r²SCAN+D3(BJ) run on CF5NS2 [P-1], under 1 GPa pressure finished: lattice constant a = 4.649 Å, lattice constant b = 7.083 Å, lattice constant c = 7.553 Å, density = 2.490 g/cm³, mean distance to the nearest neighbour = 1.500 Å, shortest distance from N to its first shell of neighbours = 1.218 Å; vs measured: CF5NS2 (P-1): a = 4.851, b = 7.407, c = 7.946 Å (single crystal, low-temperature single-crystal X-ray diffraction, on the paper's own axes)
PBEsol+D3(BJ) run on Cu2PSe4 [I-42m] (remark: doubtful: it includes the strain energy of another functional's geometry) finished: energy of formation = 0.0 eV/atom
LDA run on Al4CuAg [R-3m], at the lattice parameters of RuCuAl4 finished: density of states within about 0.2 eV of the Fermi level = 0.272 states/eV per atom
GGA-PBEsol run on Pt3Fe2Mn [P4/mmm] (remark: not the ground state) finished: density of states within about 0.2 eV of the Fermi level = 0.921 states/eV per atom, spin polarisation near the Fermi level = -50.99 %, elastic constant C11 = 177.5 GPa, elastic constant C12 = 268.7 GPa, elastic constant C13 = 152.9 GPa, elastic constant C33 = 337.2 GPa
GGA-PBEsol run on Al2InP2As [I-4m2] finished: elastic constant C13 = 57.75 GPa, elastic constant C33 = 108.4 GPa, elastic constant C44 = 50.60 GPa, Poisson's ratio (Hill average) = 0.280, Vickers hardness (empirical estimate) = 5.867 GPa, longitudinal speed of sound in a polycrystal = 5.847 km/s
PET-OMat-S (machine-learned potential) run on SnFe5 [Cmmm] finished: bulk modulus = 113 GPa
r²SCAN run on CuRuZr4 [Cmmm], ε_biax = +0.5% in the (100) plane finished: volume = 19 Å³/atom
HSE run on Ga4Sc3Si2 [P-62m] finished: calculated band gap = 0.0 eV
GGA-PBEsol run on In2Tl3Cl2Br3 [Cm] finished: bulk modulus = 22 GPa
r²SCAN run on Ni3Co4Ge2 [P-3m1] finished: density of states within about 0.2 eV of the Fermi level = 0.793 states/eV per atom, spin polarisation near the Fermi level = -53.67 %, largest spin moment on one atom = 1.698 μB
GGA-PBEsol run on AgPd4Sr [F-43m] finished: Poisson's ratio (Hill average) = 0.347, longitudinal speed of sound in a polycrystal = 4.259 km/s, transverse speed of sound in a polycrystal = 2.061 km/s, elastic Debye temperature = 263.8 K
CHGNet 0.3.0 (machine-learned potential) run on cubic antiperovskite SnCa3O, ε_biax = -0.75% in the (111) plane (remark: without LO-TO splitting) finished: top optical phonon = 162 cm-1
HSE run on PdRuAs [F-43m] finished: energy of formation = -0.4 eV/atom
HSE run on ZnVN2 [R-3m] finished: density of states within about 0.2 eV of the Fermi level = 0.463 states/eV per atom, mean Fermi velocity = 3.838 10⁵ m/s
LDA run on Ge3Si11 [R3m] finished: mean electron mass = 0.26 m_e
r²SCAN run on Zn2HgSSe2 [Cm] finished: energy of formation = -0.7 eV/atom
GGA-PBEsol run on Zn4Mg2Se3Te3 [P3m1] finished: elastic Debye temperature = 224.8 K
r²SCAN run on TlK3F4 [Pm-3m] finished: density = 4.204 g/cm³, mean distance to the nearest neighbour = 2.698 Å, lattice constant a = 5.396 Å, mean distance from K to its 6 nearest neighbours = 2.698 Å
HISS run on SnGe2SiTe8 [P-4] (remark: doubtful: it relaxed to a cell whose proportions differ from the given one's by over 8%) finished: calculated band gap = 1.5 eV
GGA-PBEsol run on pyrite-type PdAs2 finished: density = 7.937 g/cm³, mean distance to the nearest neighbour = 2.458 Å, lattice constant a = 5.986 Å, mean distance from Pd to its 6 nearest neighbours = 2.496 Å; vs measured: density 7.94 g/cm³ (pyrite, 298 K), a = 5.97 Å (C2 (pyrite type))
CHGNet 0.3.0 (machine-learned potential) run on Sn2CuNiCo [P3m1], ε_biax = -2% in the (11-20) plane (remark: without LO-TO splitting) finished: top optical phonon = 241 cm-1
PET-MAD-S 1.6 (machine-learned potential) run on SrCaO2 [P4/mmm], 1 + 1 superlattice finished: volume = 16 Å³/atom
HSE run on Ga2NiY [R-3m] finished: calculated band gap = 0.0 eV
HSE run on InGaZnO4 [R3m], -3% biaxial strain in the (0001) plane, other dimensions held finished: calculated smallest direct gap = 3.193 eV; vs measured: unstrained InGaZnO4 (R-3m): band gap 3.5 eV (single crystal)